Calculated properties

Compound  Space group  Case  Theory  Result  observed
CuAl  P6/mmm  -  DFT-PBEsol  density of states within about 0.2 eV of the Fermi level 0.283 states/eV per atom  -
Zr₂AsP  R3m  -  TASK  density of states within about 0.2 eV of the Fermi level 0.158 states/eV per atom; mean Fermi velocity 3.631 10⁵ m/s; Drude plasma energy (mean over directions) 1.522 eV; Drude plasma energy (in the basal plane) 1.716 eV; resistivity times mean free path, ρλ (mean over directions) 76.28 10⁻¹⁶ Ω m²; resistivity times mean free path, ρλ (in the basal plane) 60.18 10⁻¹⁶ Ω m²  -
Co₃NCl₂I  Pm  -  DFT (LDA)  density of states within about 0.2 eV of the Fermi level 0.959 states/eV per atom; spin polarisation near the Fermi level -45.53 %; largest spin moment on one atom 1.480 μB  -
SrAuSi₃  I4mm  -  DFT (LDA)  density of states within about 0.2 eV of the Fermi level 0.249 states/eV per atom  -
LaCuIn2Si  Imm2  -  DFT-PBEsol  density of states within about 0.2 eV of the Fermi level 0.516 states/eV per atom  -
MgYRhCu  F-43m  -  DFT (LDA)  density of states within about 0.2 eV of the Fermi level 0.590 states/eV per atom; mean Fermi velocity 5.596 10⁵ m/s  -
SrNi₂Si₂N  I4/mmm  uniaxial strain ∥ [100]: +1%  hybrid DFT (HSE06)  density of states within about 0.2 eV of the Fermi level 0.236 states/eV per atom; energy relative to the unstrained cell 0.419 meV/atom; uniaxial stress, positive in tension 0.893 GPa  -
corundum-type V2O3  R-3c  -  DFT (LDA)  density of states within about 0.2 eV of the Fermi level 0.709 states/eV per atom; spin polarisation near the Fermi level 56.62 %; largest spin moment on one atom 1.276 μB  ordered moment = 1.2 μB (for V)
CaMnRhP2  I-4m2  +1% uniaxial strain along [100]  hybrid DFT (HSE06)  density of states within about 0.2 eV of the Fermi level 0.259 states/eV per atom; energy relative to the unstrained cell 1.271 meV/atom; uniaxial stress, positive in tension 2.649 GPa  -
PdPtNi₂GeSi  P4mm  uniaxial strain ∥ [110]: -1.6%  DFT-PBEsol  density of states within about 0.2 eV of the Fermi level 0.182 states/eV per atom; energy relative to the unstrained cell 2.673 meV/atom; uniaxial stress, positive in tension -4.195 GPa  -
Y3PdZn3Si2  P-62m  -  WC  density of states within about 0.2 eV of the Fermi level 0.444 states/eV per atom  -
AgCuSb  F-43m  -3% biaxial strain in the (001) plane  DFT-PBEsol  density of states within about 0.2 eV of the Fermi level 0.332 states/eV per atom; mean Fermi velocity 9.815 10⁵ m/s; mean in-plane stress, positive in tension -2.791 GPa  -
PtCuAl₂  Cm  -  DFT-PBEsol  density of states within about 0.2 eV of the Fermi level 0.254 states/eV per atom; mean Fermi velocity 7.776 10⁵ m/s; shear modulus (Hill average) 42.41 GPa; Young's modulus (Hill average) 116.4 GPa; Drude plasma energy (mean over directions) 5.951 eV; resistivity times mean free path, ρλ (mean over directions) 13.34 10⁻¹⁶ Ω m²  -
bcc Li  -  uniaxial strain ∥ [001]: -2.4%  WC  density of states within about 0.2 eV of the Fermi level 0.485 states/eV per atom; mean Fermi velocity 8.409 10⁵ m/s; Drude plasma energy (mean over directions) 6.640 eV; Drude plasma energy (in the basal plane) 6.626 eV; Drude plasma energy (along c) 6.668 eV; resistivity times mean free path, ρλ (mean over directions) 9.668 10⁻¹⁶ Ω m²  unstrained Li (Im-3m): plasma energy = 6.4 eV (Drude fit to optical data)
YNiB₂  Amm2  -  hybrid DFT (HSE06)  density of states within about 0.2 eV of the Fermi level 0.353 states/eV per atom; mean Fermi velocity 3.977 10⁵ m/s  -
PtNi  R-3m  +0.5% (11-20) biaxial strain  DFT-PBEsol  density of states within about 0.2 eV of the Fermi level 1.485 states/eV per atom; mean Fermi velocity 3.324 10⁵ m/s; spin polarisation near the Fermi level -64.44 %; largest spin moment on one atom 0.770 μB; energy relative to the unstrained cell 0.908 meV/atom; mean in-plane stress, positive in tension 2.166 GPa  unstrained Ni0.5Pt0.5 (alloy, Fm-3m): ordered moment = 0.28 μB (for Ni, magnetic diffuse neutron scattering)
Rh₅Zn  P4/mmm  (001) biaxial strain, ε_∥ = +2.4%, ε_⊥ = 0  DFT (LDA)  density of states within about 0.2 eV of the Fermi level 1.307 states/eV per atom; energy relative to the unstrained cell 27.23 meV/atom; mean in-plane stress, positive in tension 12.76 GPa  -
BaCu₂Sn₂  C2/m  -  SG4  density of states within about 0.2 eV of the Fermi level 0.490 states/eV per atom  -
Rh2AuGe  P4/mmm  on the lattice of Rh2CuGe  MS-B86bl  density of states within about 0.2 eV of the Fermi level 0.500 states/eV per atom; mean Fermi velocity 4.159 10⁵ m/s  -
Ti₂GeO  R3m  -  WC  density of states within about 0.2 eV of the Fermi level 0.626 states/eV per atom; mean Fermi velocity 2.662 10⁵ m/s  -
LaZrBi  P4/nmm  -  DFT (r2SCAN)  density of states within about 0.2 eV of the Fermi level 0.929 states/eV per atom; shear modulus (Hill average) 31.99 GPa; Young's modulus (Hill average) 83.43 GPa; elastic constant C11 99.27 GPa; elastic constant C12 66.08 GPa; elastic constant C13 46.10 GPa  -
VZnAl₂  I-4m2  -  optPBE-vdW  density of states within about 0.2 eV of the Fermi level 0.587 states/eV per atom; mean Fermi velocity 3.198 10⁵ m/s  -
LaYSeTe  R3m  -  HSE12s  density of states within about 0.2 eV of the Fermi level 0.358 states/eV per atom; mean Fermi velocity 4.981 10⁵ m/s  -
BaSr2MgO  P4/mmm  -  DFT (r2SCAN)  density of states within about 0.2 eV of the Fermi level 0.599 states/eV per atom  -
Ru₂Ga₃  I4/mmm  uniaxial strain ∥ [100]: +1.5%  HISS  density of states within about 0.2 eV of the Fermi level 0.232 states/eV per atom; energy relative to the unstrained cell 2.439 meV/atom; uniaxial stress, positive in tension 3.840 GPa  -
BaLaIr  P3m1  -  DFT (LDA)  density of states within about 0.2 eV of the Fermi level 0.537 states/eV per atom; mean Fermi velocity 3.695 10⁵ m/s  -
Cu2Sb-type MnAlGe  P4/nmm  at 20 GPa  DFT (r2SCAN)  density of states within about 0.2 eV of the Fermi level 0.270 states/eV per atom; spin polarisation near the Fermi level 28.86 %; largest spin moment on one atom 2.260 μB  MnAlGe (P4/nmm) at ambient pressure: ordered moment = 1.4 μB (powder, for Mn, neutron diffraction)
AlSn₃Cu₂  Fmm2  uniaxial strain ∥ [010]: -2.4%  revTPSS  density of states within about 0.2 eV of the Fermi level 0.359 states/eV per atom  -
BaLa₂Cu  P4mm  constrained to the BaLa₂Ag lattice  optPBE-vdW  density of states within about 0.2 eV of the Fermi level 1.415 states/eV per atom; mean Fermi velocity 2.590 10⁵ m/s  -
NbWSSe₃  P3m1  +1.6% (0001) biaxial strain  r2SCAN+D3(BJ)  density of states within about 0.2 eV of the Fermi level 0.521 states/eV per atom; energy relative to the unstrained cell 7.517 meV/atom; mean in-plane stress, positive in tension 3.561 GPa  -
Cr₂SiMoC₄  P3m1  -  LAK  density of states within about 0.2 eV of the Fermi level 0.349 states/eV per atom; spin polarisation near the Fermi level 37.05 %; largest spin moment on one atom 2.324 μB  -
V2WMo2  R-3m  -  OFR2  density of states within about 0.2 eV of the Fermi level 0.583 states/eV per atom  -